Calculations on CsCr2F5 (C2/c) with r2SCAN+U yield a calculated minimum direct band gap of 2.06 eV.
Calculations on Li3Ag3Sb2S6 (P1) with DFT-HSE06 yield a calculated minimum direct band gap of 2.78 eV.
With DFT-HSE06, we obtain for Li3LuO3 (P-31m, no. 162) a calculated minimum direct band gap of 6.46 eV and a crystallographic density Dx of 5.54 g/cm3.
Calculations on Na2LiPS4 (I-42m, no. 121) with DFT-HSE06 yield a calculated minimum direct band gap of 3.48 eV, a crystallographic density Dx of 2.20 g/cm3 and an energy relative to competing phases of 24 meV per atom.
Calculations on KNbS2 (P-6m2) with DFT-HSE06 yield a calculated minimum direct band gap of 1.57 eV.
With DFT-HSE06, we obtain for defect chalcopyrite zinc indium telluride a calculated minimum direct band gap of 1.73 eV. As measured, it has a smallest direct gap of 1.87 eV (reflectivity).
Calculations on B8O11Cl2 (Cmc21, no. 36) with DFT-r2SCAN yield a calculated minimum direct band gap of 7.00 eV.
With HSEsol, we obtain for SrAg2SiTe4 (I-42m, no. 121) a calculated minimum direct band gap of 0.38 eV and a crystallographic density Dx of 5.84 g/cm3.
With DFT-HSE06, we obtain for SnSb2O6 (P-31m, no. 162) a calculated minimum direct band gap of 2.87 eV, a crystallographic density Dx of 5.88 g/cm3 and an energy relative to competing phases of 132 meV per atom.
Calculations on lithium iron(III) oxide (Pna21, no. 33) with DFT-HSE06 yield a calculated minimum direct band gap of 4.74 eV and a crystallographic density Dx of 3.56 g/cm3. When LiFeO2 (cubic, Fm-3m) is measured, the density is 4.368 g/cm³ (single crystal).
With r2SCAN+U+rVV10, we obtain for CaCoSi2O6 pyroxene a calculated minimum direct band gap of 3.63 eV.
With DFT-HSE06, we obtain for ScTi3N5 (Cm, no. 8) a calculated minimum direct band gap of 2.63 eV.
Calculations on LiZn2AlS4 (I-42m, no. 121) with DFT-r2SCAN yield a calculated minimum direct band gap of 3.50 eV.
Calculations on CN (Pnnm) with DFT-HSE06 yield a calculated minimum direct band gap of 6.07 eV.
With DFT-HSE06, we obtain for KB2AsO6 (Cc, no. 9) a calculated minimum direct band gap of 4.89 eV and a crystallographic density Dx of 3.52 g/cm3.
Calculations on Sr2Sb2O2S3 (C2/c) with DFT-HSE06 yield a calculated minimum direct band gap of 2.69 eV. Experimentally, Sr2Sb2O2S3 (P21/c) has a band gap of 2.44 eV (powder, diffuse reflectance).
Calculations on LiLuS2 (R-3m, no. 166) with DFT-PBE yield a calculated minimum direct band gap of 3.16 eV.
With r2SCANh, we obtain for Na2PtH4 (I4/mmm, no. 139) a calculated minimum direct band gap of 3.24 eV and a crystallographic density Dx of 4.54 g/cm3.
With DFT-HSE06, we obtain for AgCuInGaSe4 (I-4, no. 82) a calculated minimum direct band gap of 1.04 eV.
Calculations on BaSiF6 (R-3m) with DFT-r2SCAN yield a calculated minimum direct band gap of 8.79 eV.
Calculations on Bi2MgS4 (R-3m) with HSE06+D3 yield a calculated minimum direct band gap of 1.63 eV and a crystallographic density Dx of 6.00 g/cm3.
With r2SCAN+U, we obtain for NaV2O5 (C2/m, no. 12) a calculated minimum direct band gap of 1.10 eV. As measured, NaV2O5 (Pmmn) has an optical gap of 0.9 eV (single crystal, 300 K, ellipsometry).
Calculations on Lu2SbO3Br3 (C2/m, no. 12) with DFT-HSE06 yield a calculated minimum direct band gap of 3.86 eV.
Calculations on RbNa3O2 (P21/m, no. 11) with DFT-HSE06 yield a calculated minimum direct band gap of 3.35 eV.
With DFT-HSE06, we obtain for TiCo2Be (Fm-3m, no. 225) a calculated minimum direct band gap of 0.45 eV.
With HSEsol, we obtain for LiCuO2 (I41/a) a calculated minimum direct band gap of 2.55 eV, a crystallographic density Dx of 4.79 g/cm3 and an energy relative to competing phases of 72 meV per atom.
With DFT-HSE06, we obtain for rubidium hexafluoroantimonate (Fm-3m, no. 225) a calculated minimum direct band gap of 8.04 eV.
With HSE06+D3, we obtain for C4H2S4 (P1, no. 1) a calculated minimum direct band gap of 1.29 eV and a crystallographic density Dx of 1.87 g/cm3.
Calculations on Ba2LaTaO6 (R-3) with DFT-HSE06 yield a calculated minimum direct band gap of 5.28 eV.
Calculations on Rb2NaIrH6 (Fm-3m, no. 225) with DFT-HSE06 yield a calculated minimum direct band gap of 3.67 eV.
Calculations on Cs2NaTaS4 (Fddd, no. 70) with DFT-HSE06 yield a calculated minimum direct band gap of 3.81 eV.
Calculations on KCdAs (P-6m2, no. 187) with HSEsol yield a calculated minimum direct band gap of 0.46 eV, a crystallographic density Dx of 4.22 g/cm3 and an energy relative to competing phases of 52 meV per atom.